PBE+U predicts that Ru2MnO6 (R-3m, rhombohedral) has a largest atomic spin magnetic moment of 4.660 μB.
PBE gives tetragonal strontium nickel tungstate a largest atomic spin magnetic moment of 1.591 μB. In experiments on Sr2NiWO6 (I4/m), the ordered moment is 1.9 μB (tetragonal B-site ordered double perovskite, for Ni, 1.5 K, neutron powder diffraction).